crystal & space group & case & measured & theory & V/N [Å^3/atom] \\
\hline
tetragonal Tl2MgHfS4 & I-42m & - & - & r2SCAN+rVV10 & 25.0 \\
wurtzite indium monoantimonide & - & no spin & InSb (F-43m): volume = 34.12 Å³/atom (diffraction) & r2SCAN & 35.2 \\
trigonal Cs2CeF6 & P-3m1 & - & - & r2SCAN & 20.8 \\
CaPdIn & P-62m & - & - & r2SCAN & 22.5 \\
tetragonal RuRh2Be & P4/mmm & - & - & r2SCAN & 12.1 \\
PbFCl-type barium hydride bromide & - & - & volume = 25.30 Å³/atom (diffraction) & r2SCAN+rVV10 & 24.9 \\
orthorhombic iridium triiodide & Cmcm & no spin & - & r2SCAN+rVV10 & 32.1 \\
hexagonal KAuTe & P63/mmc & - & volume = 30.36 Å³/atom (diffraction) & r2SCAN & 31.4 \\
Ba2PbSbO6 & Fm-3m & - & - & r2SCAN & 15.5 \\
Ti3N2 & Immm & - & - & PBEsol & 11.1 \\
hexagonal LaNiSnH2 & P63/mmc & - & - & r2SCAN & 14.8 \\
orthorhombic GaTaTe4 & Cmc21 & - & - & HSE06+D3 & 25.6 \\
tetragonal Rb2SeI2Br4 & I4/m & - & - & r2SCAN+rVV10 & 34.9 \\
tetragonal Tl2PbSb & P4/nmm & - & - & r2SCAN & 31.1 \\
CaZn2 & P6/mmm & - & - & PBEsol & 20.8 \\
monoclinic RbNbMoO6 & C2 & no spin & - & r2SCAN & 15.7 \\
tetragonal Lu4Nb3O12(AsO4) & P-4 & - & - & r2SCAN+rVV10 & 11.6 \\
cubic AcCrO3 & Pm-3m & - & - & r2SCAN+rVV10 & 12.1 \\
tetragonal CsSnIBr2 & P4/mbm & - & - & r2SCAN+rVV10 & 40.0 \\
hexagonal ZrAl3C3 & P63/mmc & - & - & r2SCAN+rVV10 & 11.6 \\
LiTaO3 & Pnna & - & LiTaO3 (R3c): volume = 10.57 Å³/atom (293 K, diffraction) & r2SCAN & 11.1 \\
ZrRuB3 & Cmcm & - & - & PBEsol & 9.8 \\
LaCuTeSe & P21/m & - & - & r2SCAN & 27.3 \\
hexagonal Th3C2As & P63/mmc & - & - & r2SCAN & 22.1 \\
TiFeSb & F-43m & - & - & PBE & 17.7 \\
CaTe3 & Cmcm & - & - & r2SCAN+rVV10 & 31.3 \\
monoclinic TaNCl & P21/m & - & - & r2SCAN & 18.2 \\
rhombohedral Bi2TeF4 & R-3m & - & - & r2SCAN & 16.9 \\
hexagonal NaCuTe & P63/mmc & - & NaCuTe (P4/nmm): volume = 22.73 Å³/atom (diffraction) & r2SCAN+rVV10 & 23.3 \\
tetragonal Y2MgGa2 & P4/mbm & - & - & rev-vdW-DF2 & 23.1 \\
tetragonal LaPaO4 & P4/mmm & - & - & r2SCAN & 14.0 \\
tetragonal CaCo2Si2 & I4/mmm & - & - & r2SCAN & 14.8 \\